We ran rVV10 on MgTaVO2F8 [Cm] and found that its cell volume per atom is 15 Å³/atom.
We ran r2SCAN meta-GGA on orthorhombic Si4C3Ge [Pmm2] (at 6 GPa) and found that its longest Ge bond length in the first coordination shell is 2.323 Å and its relative volume change is -3.280 %.
We ran r2SCAN+SOC on V6GaSb [Pm-3] and found that its cell volume per atom is 14 Å³/atom.
We ran r2SCAN+SOC on PbSnSe2 [P4/mmm] (+0.8% biaxial strain in the (001) plane) and found that its cell volume per atom is 29 Å³/atom.
We ran r2SCAN meta-GGA on In3GaAs3Sb [Pmm2] and found that its cell volume per atom is 28 Å³/atom.
When tetragonal TaPtRhZn [I-4m2] is calculated with DFT (PBEsol), the cell volume per atom is 15 Å³/atom.
We ran PET-OMat-S (machine-learned potential) on trigonal Ga4PAsSb2 [P3m1] and found that its Voigt–Reuss–Hill shear modulus is 30.78 GPa, its E_VRH is 77.20 GPa, its C11 is 94.38 GPa, its C12 is 34.46 GPa, its C13 is 25.58 GPa and its C33 is 110.7 GPa.
In the lab, Ga2Te5 (I4/m) shows a smallest direct gap of 1.36 eV (film, optical absorption corrected for scattering). When orthorhombic Ga2Te5 [Cmc21] is calculated with HSE06+D3(BJ), the calculated band gap is 1.3 eV.